Calculated properties

- Ti17Ir18Si (titanium iridium silicide) (P4/mmm): r²SCAN maximum local magnetic moment 0.53 μ_B, μ_0M_s 0.00 T, abs((N_↑ − N_↓)/(N_↑ + N_↓)) at E_F 0.00 %, E(lowest non-FM order) − E(FM) -7 meV per magnetic atom
- LiGdHg7Cd7Te8Se8 (P1): r²SCAN+rVV10 crystal density 6.70 g/cm3, energy relative to the most stable decomposition products 83 meV per atom, cohesion energy 2.47 eV atom⁻¹
- KAgS (potassium silver sulfide) (P4/nmm): HSE theoretical band-gap energy 1.8 eV
- Au3Ti6N4 (P-31m): r²SCAN shear modulus 74 GPa, elastic modulus 198 GPa
- Na2ZnTiS4 (sodium zinc titanium sulfide) (I-4), (001)-oriented surface: r²SCAN surface energy 0.4 J/m²
- Y7Bi3O10Cl10 (Pm): r²SCAN atomic volume 18 Å^3/atom
- intermetallic Co4Ni15OsPt20 (I4/m): GGA-PBEsol theoretical band-gap energy 0.0 eV
- Ta3SiC2(10-10) surface (P63/mmc): r²SCAN work function φ 3.9 eV
- MgV2O6 (Pbcn): a learned potential, on slabs that it relaxed and DFT didn't weighted surface energy ⟨γ⟩ from the Wulff construction (slabs optimised with an ML potential, not with DFT) 0.55 J/m², area fraction of the dominant facet family in the Wulff shape (MLIP-relaxed slabs, no DFT relaxation) 64 %, flatness of the Wulff construction from slabs optimized with a machine-learned interatomic potential and not with DFT 1.02, elongation of the Wulff polyhedron based on surface slabs relaxed by a machine-learned force field instead of DFT 1.79, Wulff particle sphericity Ψ (surface slabs relaxed by a machine-learning force field, not DFT) 0.85
- CuIn31P31I (R3m): GGA-PBEsol atomic volume 25 Å^3/atom
- FeTi4Sn3O16 (iron titanium tin oxide) (C2/m): r²SCAN+U elastic modulus 262 GPa
- Ca4ZnSi3 (calcium zinc silicide) (Imm2), (001)-oriented surface: r²SCAN surface energy 0.5 J/m²
- Ta2Nb5B4C4 (Immm), (001) surface: RPBE E_ads(H) from RPBE 0.34 eV
- CsB4H (I4/mmm): r²SCAN+rVV10 crystal density 3.68 g/cm3, energy relative to the most stable decomposition products 68 meV per atom, cohesion energy 4.90 eV atom⁻¹
- ferrous aluminate (FeAl2O4) (I41/amd): r²SCAN+U atomic volume 10 Å^3/atom [experiment: FeAl2O4 (Fd-3m): volume = 9.69 Å³/atom (diffraction)]
- Na2HfTeO6 (P-31c): r²SCAN heat of formation -2.2 eV atom⁻¹